Simulation summary

We ran MACE-MPA-0 (machine-learned potential) on trigonal Ni3CuAl2 in P3m1 (+2.4% biaxial strain in the (11-20) plane, other dimensions held) and found that its energy relative to the unstrained cell is 13.94 meV/atom and its mean in-plane stress, positive in tension is 7.157 GPa.
When tetragonal Ca4PS2Cl in I4/mmm is calculated with TPSSh, the computed band gap is 2.18 eV.
We ran LAK on rhombohedral Fe2Cr3S8 in R3m and found that its density of states within about 0.4 eV of the Fermi level is 0.352 states/eV per atom, its spin polarisation near the Fermi level is 36.69 % and its largest spin moment on one atom is 3.527 μB.
In the lab, C16H11BrO (P21/c) shows a volume of 10.64 Å³/atom (153 K, diffraction). When monoclinic C16H11BrO in P21/c is calculated with PET-OMat-S+D3(BJ) (machine-learned potential), the volume is 10.2 Å³ per atom.
When CSe2 in P42/mnm (at 1 GPa) is calculated with DFT (LDA) (remark: doubtful), the hole mass (harmonic mean over directions) is 0.640 m_e.
Experiment gives unstrained CdSnO3 (ilmenite, R-3) a band gap of 3.07 eV. When ilmenite CdSnO3 (+1% uniaxial strain along [11-20]) is calculated with DFT (r2SCAN), the computed band gap is 1.76 eV.
We ran revPBE0 on trigonal In2Al4As3P3 in P3m1 and found that its computed smallest direct gap is 2.639 eV.
We ran MS2 on a 2D sheet of Ga4TeSeS2 (-0.75% uniaxial strain along a shortest lattice vector) and found that its hole mass (harmonic mean over directions) is 0.218 m_e.
We ran hybrid DFT (HSE06) on V5Ru3 in P4/mmm (+0.75% biaxial strain in the (001) plane) and found that its density of states within about 0.2 eV of the Fermi level is 0.703 states/eV per atom, its energy relative to the unstrained cell is 2.449 meV/atom and its mean in-plane stress, positive in tension is 4.121 GPa.
We ran hybrid DFT (HSE06) on rhombohedral Sr3Bi2 in R-3c (remark: doubtful: it includes the strain energy of another functional's geometry) and found that its formation energy is -0.97 eV per atom.
When LaPbBi2 in P4/mmm is calculated with DFT (LDA) (remark: doubtful), the density of states within about 0.2 eV of the Fermi level is 0.591 states/eV per atom and the mean Fermi velocity is 6.971 10⁵ m/s.
We ran DFT (r2SCAN) on tetragonal Y2Mn3CoSi4 in P-4m2 and found that its formation energy is -0.67 eV per atom.
When orthorhombic Pb3SnS4 in Pmn21 is calculated with hybrid DFT (HSE06), the formation energy is -0.50 eV per atom.
We ran MS-PBEl on orthorhombic IrCuAl in Imma and found that its computed band gap is 0.00 eV.
When monoclinic Mn2FePtNi8 in Cm (+0.8% biaxial strain in the (100) plane) is calculated with HISS, the computed band gap is 0.00 eV.
We ran MACE-MPA-0+D3(BJ) (machine-learned potential) on orthorhombic Zn7S3Se4 in Imm2 and found that its volume is 21.3 Å³ per atom.
We ran DFT (r2SCAN) on orthorhombic Nb6Cr2Sn in Imm2 (-1.5% biaxial strain in the (001) plane) and found that its longest distance from Nb to its first shell of neighbours is 3.623 Å and its strain normal to the (001) plane is 1.573 %.
When cubic Ru3Ga in Fm-3m is calculated with LAK, the net magnetic moment is 0.74 μB per atom.
When La2Sc2HfZrPt4 in C222 (+2.25% shear strain between [100] and [001]) is calculated with hybrid DFT (HSE06), the computed band gap is 0.00 eV.
We ran PET-MAD-S 1.6 (machine-learned potential) on trigonal Cs3RbK2Bi2 in P3m1 and found that its volume is 52.8 Å³ per atom.
When monoclinic Ca3Cd2As4 in C2/m is calculated with DFT-PBEsol, the volume is 23.3 Å³ per atom.
We ran PET-MAD-S 1.6 (machine-learned potential) on tetragonal Nb4WMo3 in I4/mmm (I4/mmm order with 50% unlike pairs) and found that its bulk modulus is 150 GPa.
We ran DFT (LDA) on tetragonal Rb2BaSiSe4 in I-42m and found that its computed band gap is 1.74 eV.
Experimentally, unstrained SiC (6H, P63mc) has an electron mass of 0.61 m_e. We ran HLE17 on moissanite-6H (SiC) (+2.25% shear strain between [1-100] and [11-20]) and found that its mean electron effective mass is 0.54 electron masses.
We ran DFT-PBEsol on orthorhombic GaB2P3 in Imm2 and found that its volume is 14.0 Å³ per atom.
In the lab, unstrained PuGe2 (ThSi2 type, I41/amd) shows a density of 10.98 g/cm³ (X-ray). We ran DFT-PBEsol on monoclinic PuGe2 in C2/c (+2.25% uniaxial strain along [001]) (remark: doubtful: the cells may differ in a second way, such as a distortion that only some of them made, so their differences needn't come from the stated change) and found that its lattice constant a is 5.579 Å, its lattice constant b is 5.571 Å, its density is 10.48 g/cm³, its mean distance to the nearest neighbour is 2.631 Å, its shortest distance from Ge to its first shell of neighbours is 2.434 Å and its longest distance from Ge to its first shell of neighbours is 2.543 Å.
Measurements on In2O3 (R-3c) find a volume of 12.61 Å³/atom (diffraction). When monoclinic In2O3 in C2/m is calculated with DFT (r2SCAN), the volume is 12.3 Å³ per atom.
When orthorhombic HfTiW2Si4 in Pmmm is calculated with AM05, the density of states within about 0.2 eV of the Fermi level is 0.551 states/eV per atom.
When cubic Rb3ReH6 in Fm-3m (on the lattice of Cs3ReH6) is calculated with PBEsol+SOC, the net magnetic moment is 0.19 μB per atom.
When triclinic CuSiF6 in P-1 is calculated with hybrid DFT (HSE06), the computed band gap is 4.76 eV.
In experiments on unstrained As2Te3 (C2/m), the density is 6 g/cm³ (300 K). In experiments on unstrained As2Te3 (R-3m), a = 4.047, c = 29.492 Å (300 K, powder diffraction). When β-As2Te3 (+2.25% biaxial strain in the (0001) plane) is calculated with HSE06+D3, the lattice constant a is 4.114 Å, the lattice constant c is 28.51 Å, the density is 6.350 g/cm³, the mean distance to the nearest neighbour is 2.859 Å, the shortest distance from Te to its first shell of neighbours is 2.829 Å and the longest distance from Te to its first shell of neighbours is 2.978 Å.
We ran DFT (r2SCAN) on tetragonal CsCd4Bi3 in P4/mmm (-1.2% uniaxial strain along [110]) and found that its volume is 34.2 Å³ per atom.